Simulation summary

Within DFT-HSE06, CsCuTe in P63/mmc is found to have a theoretical VBM–CBM gap of 1.53 eV.
Within DFT-HSE06, monoclinic As1 Li1 S1 Te1 in Cm is found to have a theoretical VBM–CBM gap of 0.43 eV.
Within DFT-HSE06, orthorhombic As2 Ba2 Cd1 in Ibam is found to have a theoretical VBM–CBM gap of 1.25 eV.
monoclinic O6 Ru1 V2 in P21 was studied in DFT-r2SCAN, where its theoretical VBM–CBM gap equals 0.00 eV.
Within DFT-r2SCAN, rhombohedral Cu1 Te2 Y1 in R3m is found to have a theoretical VBM–CBM gap of 0.49 eV. Experimentally, Cu1 Te2 Y1 (low-temperature trigonal, P-3m1) has a band gap of 0.6 eV (ceramic).
orthorhombic indium oxyfluoride (InOF) in Fddd was studied in DFT-HSE06, where its theoretical VBM–CBM gap equals 3.52 eV.
cubic trisodium phosphate (Na3PO4) in P-43m was studied in DFT-HSE06, where its theoretical VBM–CBM gap equals 5.11 eV.
Within r²SCAN+D4, (S4)(BBr4)2 in P-1 is found to have a theoretical VBM–CBM gap of 0.94 eV.
monoclinic Lu1 O3 Pm1 in Cm (permittivity: PBEsol) was studied in an optimally tuned hybrid with PBEsol's permittivity (remark: 4f levels left out), where its theoretical VBM–CBM gap equals 5.81 eV.
tetragonal Cu1 Ge1 In1 Se4 in I-4 was studied in HSE06+D3, where its theoretical VBM–CBM gap equals 1.79 eV. When Cu1 Ge1 In1 Se4 (tetragonal) is measured, the band gap is 1.26 eV.
Within GW (G₀W₀@r²SCAN), rhombohedral zirconium nitride chloride (ZrNCl) in R-3m (start: r²SCAN) is found to have a theoretical VBM–CBM gap of 2.92 eV. When it is measured, the band gap is 2.5 eV.
Within DD-r²SCANH with spin-orbit coupling, orthorhombic ordered ScSeI0.5Br0.5 in Pmm2 is found to have a theoretical VBM–CBM gap of 2.52 eV.